Simulation summary

ordered Hf$_{0.5}$Zr$_{0.5}$O$_2$ (No. 65), Cu on the Zr site, substituted fraction x = 1/4 by r²SCAN → lattice parameter a 6.798 angstrom, lattice parameter b 6.824 angstrom, unit-cell parameter c 3.195 angstrom, ⟨d⟩ from the doped site to its 6 NNs 2.018 angstrom, relative change in volume per atom -2.291 %
LiAuF$_6$ (lithium gold fluoride) (No. 148) by GGA-PBEsol → lattice parameter a 5.014 angstrom, unit-cell parameter c 13.64 angstrom, calculated density 5.330 g/cc, avg. NN distance r$_{NN}$ 1.932 angstrom, minimum nearest-neighbour distance 1.917 angstrom [lab value: a = 4.995, c = 13.704 Å]
ordered Sn$_{0.5}$Ge$_{0.25}$Si$_{0.25}$ (No. 160), Ga on the Sn site (next to 1 Ge and 3 Si), substituted fraction x = 1/14 by GGA-PBEsol → lattice parameter a 4.244 angstrom, unit-cell parameter c 20.89 angstrom, ⟨d⟩ from the doped site to its 4 NNs 2.459 angstrom, relative change in volume per atom -2.111 %
ordered W$_{0.5}$Mo$_{0.5}$S$_{1.75}$Se$_{0.25}$ (No. 156) by PBE+D3(BJ) → lattice parameter a 3.165 angstrom, unit-cell parameter c 24.37 angstrom
AgAuO (silver gold oxide) (No. 67) by GGA-PBEsol → lattice parameter a 6.357 angstrom, lattice parameter b 7.607 angstrom, unit-cell parameter c 4.245 angstrom
ordered Cd$_{0.5}$Hg$_{0.5}$Te (No. 115), As on the Te site, substituted fraction x = 1/16 by r²SCAN → lattice parameter a 4.617 angstrom, unit-cell parameter c 6.530 angstrom, ⟨d⟩ from the doped site to its 4 NNs 2.585 angstrom, relative change in volume per atom -1.652 %
pyrite-type CuS$_2$ by LDA → lattice parameter a 5.657 angstrom [lab value: a = 5.79 Å (pyrite, synthesized under high pressure)]
ordered Hf$_{0.6}$Zr$_{0.4}$STe (No. 156), I on the Te site (site 3 of 5), doped with 20% iodine by PBE+D3(BJ) → lattice parameter a 3.726 angstrom, unit-cell parameter c 31.38 angstrom, ⟨d⟩ from the doped site to its 3 NNs 2.934 angstrom, relative change in volume per atom 0.160 %
Ag-Al compound AgAl$_3$ (No. 12) by GGA-PBE → lattice parameter a 10.20 angstrom, lattice parameter b 5.869 angstrom, unit-cell parameter c 4.828 angstrom, calculated density 4.627 g/cc, avg. NN distance r$_{NN}$ 2.799 angstrom, conventional unit-cell parameter β 110.3 deg
Hf-Ga-Sn compound Hf$_5$GaSn$_3$ (No. 193), Ti on the Hf site (8-fold site), substituted fraction x = 1/20 by GGA-PBEsol → lattice parameter a 8.525 angstrom, unit-cell parameter c 5.738 angstrom, ⟨d⟩ from the doped site to its 8 NNs 2.931 angstrom, relative change in volume per atom -0.593 %
ordered PtGe$_{0.5}$Si$_{0.5}$, thin (100)-oriented layer, approximately 7 Å thick, indexed in the unit cell of the ordered structure by GGA-PBEsol → lattice parameter a 5.707 angstrom, lattice parameter b 6.015 angstrom, avg. NN distance r$_{NN}$ 2.403 angstrom, geometric thickness (center to center of the outermost atoms) 5.794 angstrom
ordered NiGe$_{0.5}$Si$_{0.5}$ (No. 25) by GGA-PBEsol → lattice parameter a 3.157 angstrom, lattice parameter b 3.225 angstrom, unit-cell parameter c 4.756 angstrom, calculated density 7.482 g/cc, avg. NN distance r$_{NN}$ 2.343 angstrom, minimum nearest-neighbour distance 2.313 angstrom
Pd2GeSi (Pmc21), Al substituting for Si, 1 in 8 by GGA-PBE → lattice parameter a 3.510 angstrom, lattice parameter b 6.289 angstrom, unit-cell parameter c 5.746 angstrom, ⟨d⟩ from the doped site to its 8 NNs 2.683 angstrom, relative change in volume per atom 0.182 %
ordered In$_{0.2}$Ga$_{0.6}$Al$_{0.2}$Sb (No. 44) by GGA-PBE → lattice parameter a 4.469 angstrom, lattice parameter b 4.471 angstrom, unit-cell parameter c 31.38 angstrom
orthorhombic NiGe (No. 62) by GGA-PBE → lattice parameter a 5.392 angstrom, lattice parameter b 3.481 angstrom, unit-cell parameter c 5.836 angstrom, calculated density 7.963 g/cc, avg. NN distance r$_{NN}$ 2.352 angstrom, minimum nearest-neighbour distance 2.352 angstrom [lab value: a = 5.381, b = 3.428, c = 5.811 Å (on the paper's own axes)]
CaCdPCl (No. 25), S on the Cl site, doped with 12.5% sulfur by GGA-PBE → lattice parameter a 4.369 angstrom, lattice parameter b 5.223 angstrom, unit-cell parameter c 4.227 angstrom, ⟨d⟩ from the doped site to its 2 NNs 2.651 angstrom, relative change in volume per atom -0.672 %
HfZrNbN$_3$ (hafnium zirconium niobium nitride) (No. 44) by r²SCAN → lattice parameter a 3.189 angstrom, lattice parameter b 4.485 angstrom, unit-cell parameter c 9.637 angstrom
CdGa$_2$S$_4$ (cadmium gallium sulfide) (No. 227), Sb on the Cd site, doped with 25% antimony by r²SCAN → lattice parameter a 10.51 angstrom, ⟨d⟩ from the doped site to its 4 NNs 2.603 angstrom, relative change in volume per atom 2.571 %
ordered MoTaS$_{3.5}$Se$_{0.5}$ (No. 156), Cl on the S site (site 7 of 7), substituted fraction x = 1/21 by PBE+D3(BJ) → lattice parameter a 3.237 angstrom, unit-cell parameter c 24.25 angstrom, ⟨d⟩ from the doped site to its 3 NNs 2.513 angstrom, relative change in volume per atom -0.035 %
ordered Sn$_{0.5}$Ge$_{0.5}$O$_2$ (No. 113), Al on the Sn site, substituted fraction x = 1/4 by GGA-PBEsol → lattice parameter a 4.560 angstrom, unit-cell parameter c 6.025 angstrom, ⟨d⟩ from the doped site to its 6 NNs 1.938 angstrom, relative change in volume per atom -2.969 %
CaCu5-type LaNi5 (P6/mmm) by GGA-PBE → lattice parameter a 5.002 angstrom, unit-cell parameter c 3.983 angstrom, calculated density 8.318 g/cc, avg. NN distance r$_{NN}$ 2.531 angstrom, average distance d$_{avg}$ from Ni to the 6 nearest atoms 2.468 angstrom [lab value: a = 5.013, c = 3.987 Å (diffraction), density 8.3 g/cm³]
MoFe$_2$B$_4$ (molybdenum iron boride) (No. 71), W on the Mo site, substituted fraction x = 1/5 by GGA-PBEsol → lattice parameter a 2.960 angstrom, lattice parameter b 3.064 angstrom, unit-cell parameter c 12.49 angstrom, ⟨d⟩ from the doped site to its 12 NNs 2.367 angstrom, relative change in volume per atom 0.084 %
ordered W$_{0.5}$Mo$_{0.5}$O$_3$ (No. 85) by GGA-PBEsol → lattice parameter a 5.210 angstrom, unit-cell parameter c 7.941 angstrom
HfZrCN (No. 123), Pb on the Hf site, substituted fraction x = 1/8 by GGA-PBE → lattice parameter a 3.301 angstrom, unit-cell parameter c 4.657 angstrom, ⟨d⟩ from the doped site to its 6 NNs 2.486 angstrom, relative change in volume per atom 2.815 %